Computed values

Task: estimate the RPBE result for orthorhombic K$_{3}$SbS$_{4}$ (remark: without LO-TO splitting).
Answer: highest phonon wavenumber at q = 0 (without LO–TO splitting) 357 cm-1
As measured, it has a highest zone-centre phonon of 390 cm⁻¹ (powder, Raman).

Task: estimate the HSEsol result for perovskite RbMnF$_{3}$.
Answer: optical dielectric constant 2.31
Measurements on it find an electronic permittivity of 2.1 (300 K, infrared reflectivity).

Task: estimate the AM05 result for Eu1 O4 V1 (space group I4$_{1}$/amd).
Answer: volume 13.9 Å³ per atom

Task: estimate the r2SCAN0 result for Magnéli phase V5O9 (space group P-1).
Answer: theoretical direct gap E$_{g}$^dir 2.76 eV
Experiment gives it a band gap of 0.2 eV.

Q: What does G0W0@r2SCAN give for Cs2 Cu1 Nb1 Se4 (space group Fddd) (structure from r2SCAN with the rVV10 vdW correction)?
A: The theoretical energy band gap is 2.85 eV.

Q: What does r2SCAN+D4 give for matlockite-type SrClF (space group P4/nmm)?
A: The ΔH$_{f}$ is -3.65 eV/atom.

Task: estimate the BEEF-vdW result for Sr2PbO4-type Cd$_{2}$SnO$_{4}$.
Answer: volume 13.4 Å³ per atom
As measured, it has a volume of 12.51 Å³/atom (diffraction).

Task: estimate the r2SCAN0 result for diamond (C) (based on the r2SCAN crystal structure).
Answer: theoretical energy band gap 6.15 eV
In the lab, C (Fd-3m) shows a band gap of 5.47 eV (diamond II).

Task: estimate the BEEF-vdW result for In2 Li2 S6 Si1 (space group Cc).
Answer: unit cell dimension a 12.305 Å, length of lattice vector b 7.127 Å, c-axis length 12.288 Å and unit-cell angle β 110.09 °
Experimentally, it has a = 12.074, b = 7.022, c = 12.08 Å (single crystal, 296 K, single-crystal diffraction, on the paper's own axes).

Task: estimate the rev-vdW-DF2 result for Cs2 Se8 Sn3 Zn1 (space group P2$_{1}$2$_{1}$2$_{1}$).
Answer: unit cell dimension a 7.842 Å, length of lattice vector b 12.546 Å and c-axis length 18.478 Å
In experiments on it, a = 7.815, b = 12.653, c = 18.375 Å (293 K, diffraction, on the paper's own axes).

Task: estimate the vdW-DF3-opt2 result for cubic KMnF$_{3}$.
Answer: ΔH$_{f}$ -2.69 eV/atom

Task: estimate the r2SCAN result for Heusler Mn2VGa (space group Fm-3m).
Answer: unit cell dimension a 6.060 Å
In the lab, Mn2VGa (Fm-3m) shows a = 5.905 Å (polycrystal, X-ray diffraction).